Calculated properties

When W3VSi2C6 (P3m1) (at a pressure of 10 GPa) is calculated with PET-MAD-S 1.6 (machine-learned potential), the lowest Γ-point phonon frequency excluding acoustic modes (imaginary reported as negative) is 29.92 cm^-1.

We ran MACE-MPA-0 (machine-learned potential) on CsPbInCl6 (P312) and found that its C44 is 3.85 GPa, its νH is 0.320, its longitudinal sound velocity vl (polycrystalline) is 2.176 km/s, its aggregate shear-wave velocity VS is 1.120 km/s and its elastic Debye temperature θD is 109.4 K.

When PdCuAl2 (Fm-3m) is calculated with r2SCAN meta-GGA, the N(E) within ~0.2 eV of EF is 0.195 states/eV per atom, the mean Fermi velocity ⟨vF⟩ is 12.49 10⁵ m/s, the free-carrier plasma energy averaged over all directions is 7.666 eV and the product of resistivity and electron mean free path, averaged over directions is 10.38 10⁻¹⁶ Ω m².

When Ba3In2O6 (I4/mmm) (+2% biaxial strain in the (110) plane, other dimensions held) is calculated with vdW-DF-C09, the calculated bandgap is 0.7 eV. In the lab, unstrained Ba3In2O6 (tetragonal, I4/mmm) shows a band gap of 2.8 eV (powder).

We ran MACE-MPA-0 (machine-learned potential) on KAgZn3O4 (Cm) (biaxially strained by +2.4% in the (010) plane, cell otherwise fixed) (remark: without LO-TO splitting) and found that its highest optical phonon frequency at Γ is 493 cm^-1.

When Ga (Cmcm) is calculated with DFT (PBEsol) (remark: without LO-TO splitting), the highest optical phonon frequency at Γ is 195 cm^-1. When Ga (Cmce) is measured, the highest zone-centre phonon is 246 cm⁻¹ (Raman scattering).

We ran r2SCAN meta-GGA on Cu2Al (P-3m1) and found that its N(E) within ~0.2 eV of EF is 0.214 states/eV per atom.

When rhombohedral MoS2 is calculated with HSE06+D3(BJ), the calculated direct band gap is 2.202 eV.

When InGa5ScSb7 (R3m) is calculated with PET-OMat-S+D3(BJ) (machine-learned potential) (remark: without LO-TO splitting), the highest optical phonon frequency at Γ is 250 cm^-1.

When ordered In0.6Al0.4P0.6As0.4 (Imm2) is calculated with GFN1-xTB (tight binding) (remark: without LO-TO splitting), the highest optical phonon frequency at Γ is 394 cm^-1.

We ran r2SCAN meta-GGA on FrAu3S2 (P-3m1) and found that its hole conductivity effective mass (directional harmonic mean) is 0.653 m_e.

When Ge2C3 (C2/m) is calculated with evGW0@r2SCAN, the calculated bandgap is 1.1 eV.

When MgCd3Hg2S6 (P3m1) (uniaxial [11-20] strain of +0.8%) is calculated with SevenNet-l3i5+D3(BJ) (machine-learned potential), the strain energy is 0.184 meV/atom and the uniaxial stress σ (positive in tension) is 0.294 GPa.

We ran r2SCAN meta-GGA on HfNb2CN2 (Immm) and found that its volume is 11 Å³ per atom.

We ran RPA@r2SCAN on Hf5TiSn2 (I4/mmm) and found that its formation enthalpy is -0.3 eV atom⁻¹.

When CsGaSbH (P3m1) is calculated with r2SCAN meta-GGA, the lowest Γ-point phonon frequency excluding acoustic modes (imaginary reported as negative) is 61.89 cm^-1.

We ran HSE06 hybrid DFT on CsCl-type LiPd and found that its calculated bandgap is 0.0 eV.

When Mg2NbN3 (Cmcm) is calculated with r2SCAN meta-GGA, the low-frequency dielectric constant is 76.

We ran DFT (PBEsol) on NbMo2C (Cmcm) (lattice fixed to that of NbV2C) and found that its N(E) within ~0.2 eV of EF is 0.534 states/eV per atom.

When Cd2Ge2BiAs3 (C2) is calculated with optB88-vdW (remark: doubtful: it includes the strain energy of another functional's geometry), the formation enthalpy is 0.0 eV atom⁻¹.

When Fe2Co2NiPt3 (Fmmm) is calculated with r2SCAN meta-GGA, the N(E) within ~0.4 eV of EF is 0.529 states/eV per atom, the spin polarization P close to the Fermi level is -45.33 %, the G_Hill is 95.35 GPa, the isotropic Young's modulus in the Voigt–Reuss–Hill (VRH) scheme is 249.0 GPa, the frequency of the highest optical mode at Γ in the computed cell is 256.5 cm^-1 and the largest atomic spin magnetic moment is 3.299 Bohr magnetons.

When MgGaInSe2Te2 (C2) is calculated with LMBJ, the conduction-band effective mass is 0.25 m_e.

We ran BEEF-vdW on KAsS2 (P-3m1) and found that its bulk modulus B is 43 GPa.

We ran revM11 on Ga6P5Sb (P3m1) and found that its calculated direct band gap is 4.692 eV.

When CaCu2SiAs (I4mm) is calculated with DFT (PBEsol), the N(E) within ~0.2 eV of EF is 0.211 states/eV per atom, the G_Hill is 55.54 GPa, the isotropic Young's modulus in the Voigt–Reuss–Hill (VRH) scheme is 139.2 GPa, the C11 is 170.3 GPa, the C12 is 41.24 GPa and the C13 is 60.70 GPa.

We ran r2SCAN meta-GGA on YMoN3 (Ama2) (+0.75% biaxial strain in the (010) plane) and found that its length of lattice vector a is 3.769 Å, its lattice parameter b is 14.35 Å, its c-axis length is 5.446 Å, its volumetric mass density is 5.117 g/cm3, its nearest-neighbor distance averaged over all atoms is 1.946 Å and its d_min(N–first shell) is 1.778 Å.

We ran PBEsol+DMFT on CuS (P63mc) and found that its calculated bandgap is 0.0 eV.

We ran Tersoff (force field) on GaAs (uniaxial [111] strain of +3.6%) (remark: without LO-TO splitting) and found that its highest optical phonon frequency at Γ is 342 cm^-1. When unstrained GaAs (F-43m) is measured, the highest zone-centre phonon is 269.1 cm⁻¹ (polycrystal, 295 K, micro-Raman).

We ran DFT (PBEsol) on Cd3SeTe2 (Imm2) (remark: without LO-TO splitting) and found that its highest optical phonon frequency at Γ is 179 cm^-1.

We ran r2SCAN+D3(BJ)-ATM on Li2InRhO4 (P2/m) and found that its conduction-band effective mass is 0.98 m_e.

When BaSiSe3 (C2/m) is calculated with DFT-LDA (remark: doubtful), the hole conductivity effective mass (directional harmonic mean) is 0.668 m_e.

When KInCl3 (R3) is calculated with DFT (PBEsol), the bulk modulus B is 19 GPa.